Calculated properties

| Crystal | Symmetry | Case | Method | Result | experiment |
|---|---|---|---|---|---|
| KIF6 | F-43m | - | PBE0 | volume 22 Å³/atom | - |
| LuOCl | P4/nmm | - | HSE06+D3 | net moment 0.0 μB/atom | - |
| BeHCl | C222₁ | orbitals: Be Cl H | r2SCAN+rVV10 | calculated excess of a free layer's least direct gap over its band gap 0.17 eV; depth of a free layer's highest filled level below the vacuum's 7.87 eV; step in the vacuum level across a free layer 0.00 eV; calculated excess of a free layer's band gap over the crystal's 0.15 eV; net moment of a free layer 0 μB per nm² | - |
| Si₇B₆O₂₃ | Ima2 | - | r2SCAN | energy of formation -2.8 eV/atom | - |
| RbInTe₂ | I4/mcm | - | DD-r2SCANH with spin-orbit coupling | calculated band gap 2.0 eV | - |
| Ba₂HfS₄ | I4/mmm | - | HSE06 | calculated least direct gap 1.78 eV | - |
| SnCl₂ | P2₁/c | - | r2SCAN+rVV10 | lowest optical vibration at Γ 32 cm⁻¹; highest vibration at Γ, with the longitudinal shift 269 cm⁻¹ | - |
| LaLuTa₂O₈ | C2 | - | r2SCAN | volume 13 Å³/atom | - |
| NbFeCoZn | F4̄3m | - | r2SCAN | net moment 0.0 μB/atom | - |
| Li₄Pt₅O₁₂ | P2/m | - | r2SCAN | density 8.65 g/cm³; energy above competing phases 75 meV/atom; cohesive energy 4.33 eV/atom | - |
| Lu₃Ni₂AgAl₃ | P6̄2m | no spin | r2SCAN | volume 18 Å³/atom | - |
| Cs₅Co₂F₁₂ | P4/m | - | r2SCAN+U | energy of formation -2.6 eV/atom | - |
| cubic Na₂WO₄ | - | - | HSE06 | calculated least direct gap 6.76 eV | - |
| ZnAl₃ZrN₅ | R3m | - | r2SCAN | density 4.58 g/cm³; energy above competing phases 25 meV/atom; cohesive energy 5.59 eV/atom | - |
| Gd₃Ga₅O₁₂ | Ia3̄d | - | r2SCAN | volume 12 Å³/atom | volume 11.87 Å³/atom (diffraction) |
| Sc₂Pt₅Be₂Al | P4/mbm | - | PBEsol, quasi-harmonic to first order | mean linear thermal expansion at 300 K by PBEsol 8.7 10⁻⁶/K; mean linear thermal expansion from 300 to 1000 K by PBEsol 9.5 10⁻⁶/K; mean Grüneisen parameter at 300 K by PBEsol 1.89 | - |